Calculated properties

Formula  Space group  Case  Theory  Result  observed
NaSc6RuI12  R3, no. 146  -  r²SCAN+rVV10  shear modulus μ 12 GPa; modulus of elasticity 28 GPa  -
Sr39LaCu15HgO64  Cm, no. 8  -  r²SCAN+U  net magnetization 0.00 Bohr magnetons per atom  -
Ni2SnTe2  P63/mmc, no. 194  -  r²SCAN  net magnetization 0.00 Bohr magnetons per atom  -
ordered MgTe0.8Se0.2  R3m, no. 160  -  HSE06+D3  cell volume per atom 23.5 A^3/atom  -
NiIr2Zn2GeSb  P4/nmm, no. 129  -  r²SCAN  cell volume per atom 17.1 A^3/atom  -
Ti3TaO3N  Amm2, no. 38  -  r²SCAN  shear modulus μ 156 GPa; modulus of elasticity 386 GPa  -
PbScInTeSe6  C2  -  r²SCAN+rVV10  cell volume per atom 28.3 A^3/atom  -
BaMg6Al6Ti2O20  R-3, no. 148  gap: HSE06, wavelength: 589, thickness: 500  r²SCAN+U  calculated Kane energy parameter of the lowest vertical band-to-band transition 0.01 eV  -
La2MnNbO6 (010)  P21/c, no. 14  -  r²SCAN  surface energy per unit area 0.98 J/m²  -
Ca3Sc4O9 (203)  C2/m, no. 12  -  GGA-PBEsol  surface energy per unit area 1.25 J/m²  -
ZrTc4Ge2  Cmmm, no. 65  -  r²SCAN  ρ_calc 9.23 g/cc; E_hull (compound itself excluded from the hull) 81 meV atom⁻¹; E_coh 5.81 eV/atom; DOS at EF 0.56 per eV per atom  -
BaAl2O4  P6322  -  r²SCAN  cell volume per atom 14.9 A^3/atom  volume 14.82 Å³/atom (diffraction)
germanium disulfide  I213, no. 199  -  r²SCAN+rVV10  net magnetization 0.00 Bohr magnetons per atom  -
Cs3C8 (0001)  R-3m, no. 166  -  r²SCAN+rVV10  surface energy per unit area 0.29 J/m²  -
Y5Nb2O12  C2/m  -  HSE  calculated smallest valence-to-conduction band separation at the same k-point 1.73 eV; calculated E_gap with SO coupling 1.73 eV  -
Ba2Ta2O7  Fd-3m  -  r²SCAN  shear modulus μ 94 GPa; modulus of elasticity 238 GPa  -
Pt5Te8  P-3m1  -  r²SCAN+rVV10  incompressibility 62 GPa  -
L21 Ru2TiSi  -  -  r²SCAN  shear modulus μ 149 GPa; modulus of elasticity 377 GPa  -
BaTe3O9  P21/m, no. 11  -  HSE  calculated band gap 3.35 eV  -
Ba2TaSb3  Pnma  -  r²SCAN  net magnetization 0.00 Bohr magnetons per atom  -
MnBrCl  Pmmn  (101) surface  r²SCAN+rVV10  surface energy per unit area 0.21 J/m²  -
Y2(O2)3  P-1  -  r²SCAN  shear modulus μ 62 GPa; modulus of elasticity 162 GPa  -
Hf3WC4 (10-10)  P63/mmc, no. 194  -  r²SCAN  surface energy per unit area 2.59 J/m²  -
RaHfS3  P63/mmc  -  r²SCAN+rVV10  net magnetization 0.00 Bohr magnetons per atom  -
CuMg3AlS5  R3m  -  r²SCAN  net magnetization 0.00 Bohr magnetons per atom  -
Ni2Co3Te8 (0001)  P-3m1, no. 164  slab: large  r²SCAN  energy of fluorine adsorption with the regularized-restored SCAN (r²SCAN) functional -0.22 eV  -
Li4CaO  P3m1, no. 156  -  r²SCAN  cell volume per atom 20.1 A^3/atom  -
CeB2C2  P4/mbm, no. 127  -  r²SCAN  E_form -0.52 eV/atom  -
ScFeCo  Imma  (211) surface  r²SCAN  electron work function 3.69 eV  -
TaIrCuGa  F-43m  -  r²SCAN  net magnetization 0.00 Bohr magnetons per atom  -
orthorhombic barium titanate (010)  -  -  learned potential, on a structure that it relaxed and DFT didn't  ΔE_F* (MLFF energy and relaxation, not DFT-relaxed) 0.30 eV  -
sodium bismuth sulfide  C2/c, no. 15  -  r²SCANh  E_form -0.86 eV/atom  -